Crystal & Space group & Theory & Electronic contribution to the dielectric constant from r2SCAN & experimental value \\
\hline
Cu2Zn2Ge3I12 & P-1 & r2SCAN & 5.87 & - \\
Mg3ZrS4 & P63/mmc & r2SCAN & 8.85 & - \\
CuAlSi2N4 & I-4 & r2SCAN & 5.20 & - \\
Cu2MgTiO4 & C2/m & r2SCAN & 6.94 & - \\
GaAl2N3 & P3m1 & r2SCAN & 4.57 & - \\
SiSeS & P21/c & r2SCAN & 5.02 & - \\
Zn2BeWN4 & I-4 & r2SCAN & 6.44 & - \\
Ti2SnO6 & P-31m & r2SCAN & 5.65 & - \\
Sn3O4F4 & P2/c & r2SCAN & 3.05 & - \\
CsDyZnSe3 & Cmcm & r2SCAN & 4.96 & - \\
LiBiSe2 & Fd-3m & r2SCAN & 10.57 & - \\
BaY2SiO3N2 & I4cm & r2SCAN & 4.99 & - \\
WO3 & Pnma & r2SCAN & 5.19 & WO3 (P21/c): electronic permittivity = 5 (300 K) \\
SmYO2Br2 & Pmma & r2SCAN & 3.85 & - \\
beta-Si3N4 & P63/m & r2SCAN & 4.00 & electronic permittivity = 4 \\
TiTeO5 & P21/c & r2SCAN & 5.09 & - \\